DFT results

spinel MoLi2O4 was studied in r²SCAN, where its volume equals 10.6 Å³ per atom. Experiment gives MoLi2O4 (R-3) a volume of 13.49 Å³/atom (150 K, diffraction).

the Rh-Cu-Al compound RhCu2Al4 [Cmmm, #65] was studied in r²SCAN, where its volume equals 14.2 Å³ per atom.

Within GGA-PBEsol, Hg4SnSe2Te3 [R3m, #160] is found to have a volume of 26.0 Å³ per atom.

21H-SiC (+3% equibiaxial strain in (0001)) was studied in EDIP (force field), where its volume equals 10.8 Å³ per atom. When unstrained SiC (R3m) is measured, the volume is 10.33 Å³/atom (diffraction).

Within HSE06, Y2S2Se [C2/m, #12] is found to have a volume of 27.0 Å³ per atom.

VW4Ge3 (vanadium tungsten germanide) [I4/mcm, #140] (+0.75% equibiaxial strain in (001)) was studied in GGA-PBEsol, where its volume equals 14.7 Å³ per atom.

NbVF6 (niobium vanadium fluoride) [I4/mmm, #139] (-1% equibiaxial strain in (110)) was studied in GGA-PBEsol, where its volume equals 15.5 Å³ per atom.

Lu6MnAs2 (lutetium manganese arsenide) [P-62m, #189] was studied in GGA-PBEsol, where its volume equals 22.0 Å³ per atom.

Within r2SCAN+D3(BJ), the Ca-Y-Pt compound Ca3YPt4 [I4/mmm, #139] (-0.75% axial strain in the [001] direction) is found to have a volume of 20.4 Å³ per atom.

Within r²SCAN, the Mg-Hf-Ni compound MgHf2Ni9 [P4/mmm, #123] (+1.6% equibiaxial strain in (001)) is found to have a volume of 12.4 Å³ per atom.

ScVO3 [Pnma] was studied in CHGNet 0.3.0 (machine-learned potential), where its volume equals 10.8 Å³ per atom.

Within r2SCAN+SOC, Rh2NiAgAl4 [Amm2] (at 10 GPa) is found to have a volume of 12.9 Å³ per atom.